Calculated properties

MgSiP2 (Pna21, #33)
functional: GLLB-SC
computed band gap: 3.14 eV
experiment: MgSiP2 (chalcopyrite, I-42d): band gap = 2.34 eV (UV-vis-NIR transmittance)

Nb10SnPb (C2/m, #12), uniaxial [100] strain of -0.75%
functional: HSE06
computed band gap: 0.00 eV

Cs2RbRhCl6 (Fm-3m), +1.5% shear strain between [110] and [001]
functional: DD-r2SCANH
computed band gap: 5.50 eV

Al5P3Se3 (Pmm2, #25)
functional: HSEsol
computed band gap: 1.61 eV

kesterite Cu2ZnGeSe4
functional: BEEF-vdW
computed band gap: 0.00 eV
experiment: band gap = 1.38 eV (powder, diffuse reflectance)

Ti6Nb2VZn3 (Cmmm), +2.4% biaxial strain in the (001) plane
functional: HSE06
computed band gap: 0.00 eV

Bi4S4I3Cl (Cm, #8)
functional: HSE06+D3(BJ)
computed band gap: 2.18 eV

Ca4GeS5 (I4, #79), using the Ca4GeSe5 cell parameters
functional: HISS+SOC
computed band gap: 3.89 eV

HgZn2SeTe2 (Imm2, #44), uniaxial [010] strain of +0.5%
functional: HSE06
computed band gap: 1.05 eV

Mg2ZrO4 (Pbam, #55)
functional: M06
computed band gap: 6.30 eV

ZrIr2SSe5 (Cm, #8)
functional: TM
computed band gap: 0.00 eV

CaSnN2 (I-42d, #122)
functional: r2SCAN
computed band gap: 1.70 eV
experiment: CaSnN2 (R-3m): band gap = 2.3 eV (UV-vis diffuse reflectance)

HgCu4 (I4/m, #87)
functional: HSE06
computed band gap: 0.00 eV

Ba3Ca4O7 (Immm, #71)
functional: SCAN0
computed band gap: 4.78 eV

Cd2HgSe3 (Cm)
functional: HSE06
computed band gap: 0.74 eV

Cu3BiS4 (P-43m)
functional: SCAN
computed band gap: 0.00 eV

NbMoPtAl5 (Pmm2, #25)
functional: rMS-RPBEl
computed band gap: 0.00 eV

ZrIrP (F-43m)
functional: DD-RSH-CAM
computed band gap: 1.36 eV

MgCdZn2TeSe3 (Cm), +0.75% shear strain between [010] and [001]
functional: HSE06
computed band gap: 2.16 eV

Sr2SiS4 (Ama2, #40)
functional: HSE06
computed band gap: 4.43 eV
experiment: Sr2SiS4 (P21/m): optical gap = 4.35 eV (roughly, the onset of absorption, at an unstated temperature, by diffuse reflectance, on a powder)

MgHgC4N4S4 (I-4, #82), using the CdHgC4N4S4 cell parameters
functional: rVV10
computed band gap: 2.38 eV

Sr2Ca2Mg2As3P (Cm, #8)
functional: HISS
computed band gap: 1.94 eV

InGa5As5Sb (P3m1, #156)
functional: r2SCAN+SOC
computed band gap: 0.00 eV

HgZn3S2Se2 (Amm2, #38)
functional: DD-RSH-CAM
computed band gap: 1.99 eV

NaO (P63/mmc, #194), pressurized to 1.5 GPa
functional: LC-ωPBE
computed band gap: 9.85 eV

ZnAl2Se4 (P-42m, #111)
functional: HSE06
computed band gap: 3.08 eV
experiment: ZnAl2Se4 (I-4): band gap = 3.5 eV (single crystal, 298 K)

rocksaline MgMoN2, +2.4% equibiaxial strain in (11-20)
functional: HSE06
computed band gap: 1.35 eV

Mg6Hf2ZrIn3 (C2/m, #12), pressurized to 6 GPa
functional: HSE06
computed band gap: 0.00 eV

ZnSiN2 (R3m)
functional: LDA
computed band gap: 0.96 eV

CaHOAt (C2/m, #12)
functional: HSE03
computed band gap: 3.16 eV

AlSbO4 (P2/c, #13), using the AlVO4 cell parameters
functional: r2SCAN+D3(BJ)-ATM
computed band gap: 4.10 eV

CaCdPH (R-3m, #166)
functional: B3PW91
computed band gap: 2.21 eV